{"compound": "Bi2MnO3F3", "space_group": "Pc", "method": "r2SCAN+rVV10", "volume [Å³ per atom]": 13.3}
{"compound": "PbBi2CuO5", "space_group": "P-1", "method": "r2SCAN", "volume [Å³ per atom]": 17.4}
{"compound": "EuPd3", "space_group": "Pm-3m", "method": "PBE", "volume [Å³ per atom]": 18.3}
{"compound": "VI2Br", "space_group": "Cmcm", "method": "r2SCAN+rVV10", "volume [Å³ per atom]": 32.8}
{"compound": "ThMnCuGe2", "space_group": "P42/mmc", "method": "r2SCAN", "volume [Å³ per atom]": 18.2}
{"compound": "Cs2MnPdCl6", "space_group": "P4/mmm", "method": "r2SCAN+U", "volume [Å³ per atom]": 26.2}
{"compound": "Sr2CrRuO6", "space_group": "P4/mcc", "method": "r2SCAN+U", "volume [Å³ per atom]": 11.8}
{"compound": "LiBF4", "space_group": "P3121", "method": "PBE", "volume [Å³ per atom]": 13.8, "observed": "volume 12.67 Å³/atom (200 K, diffraction)"}
{"compound": "GdC6", "space_group": "P6/mmm", "method": "r2SCAN", "volume [Å³ per atom]": 10.6}
{"compound": "CeRe3B2", "space_group": "P6/mmm", "method": "r2SCAN", "volume [Å³ per atom]": 13.9}
{"compound": "NbNBr", "space_group": "R-3m", "method": "r2SCAN+rVV10", "volume [Å³ per atom]": 17.4}
{"compound": "Rb2NaNiF6", "space_group": "I4/mmm", "method": "r2SCAN+U", "volume [Å³ per atom]": 14.4}
{"compound": "CuB9N9I", "space_group": "P-6", "method": "r2SCAN+rVV10", "volume [Å³ per atom]": 11.2}
{"compound": "needle-like SrHfSe3", "space_group": "Pnma", "method": "r2SCAN+D3", "volume [Å³ per atom]": 25.4}
{"compound": "Be2MoI2Cl5", "space_group": "Pma2", "method": "r2SCAN+U", "volume [Å³ per atom]": 31.1}
{"compound": "SnGeSeS", "space_group": "R3m", "method": "r2SCAN+rVV10", "volume [Å³ per atom]": 24.0}
{"compound": "Ag2F5", "space_group": "C2/m", "method": "r2SCANh", "volume [Å³ per atom]": 16.5, "observed": "Ag2F5 (P-1): volume 13.96 Å³/atom (diffraction)"}
{"compound": "TiTcS2Br2", "space_group": "P-1", "method": "r2SCAN+rVV10", "volume [Å³ per atom]": 21.2}
{"compound": "Na2TcI6", "space_group": "P-31m", "method": "r2SCAN+rVV10", "volume [Å³ per atom]": 37.0}
{"compound": "LiLaSnP2", "space_group": "R3m", "method": "r2SCAN", "volume [Å³ per atom]": 23.7}
{"compound": "Li9Fe5O14", "space_group": "C2/m", "method": "r2SCAN+U", "volume [Å³ per atom]": 8.7}
{"compound": "MgIr", "space_group": "Pm-3m", "method": "PBE", "volume [Å³ per atom]": 15.2}
{"compound": "ScTiCu3Al", "space_group": "R3m", "system": "no spin", "method": "r2SCAN", "volume [Å³ per atom]": 14.6}
{"compound": "CaOs2", "space_group": "P63/mmc", "method": "r2SCAN", "volume [Å³ per atom]": 17.7}
{"compound": "Na4SnO3", "space_group": "Cc", "method": "r2SCAN", "volume [Å³ per atom]": 16.4}
{"compound": "MoReC", "space_group": "P63mc", "method": "PBE", "volume [Å³ per atom]": 12.0}
{"compound": "Ti2TcGa", "space_group": "F-43m", "method": "r2SCAN", "volume [Å³ per atom]": 15.0}
{"compound": "SrV3S6", "space_group": "C2/m", "method": "r2SCAN", "volume [Å³ per atom]": 21.5}
{"compound": "NH4PCl4", "space_group": "P-1", "method": "r2SCAN+D4", "volume [Å³ per atom]": 18.4}
{"compound": "Sb3S4I", "space_group": "P21/m", "system": "spin polarisation off", "method": "r2SCAN+rVV10", "volume [Å³ per atom]": 27.3}
{"compound": "PdSe2Br6", "space_group": "P-1", "method": "HSEsol", "volume [Å³ per atom]": 33.1}
{"compound": "KSbS3", "space_group": "Pc", "method": "r2SCAN+rVV10", "volume [Å³ per atom]": 28.6}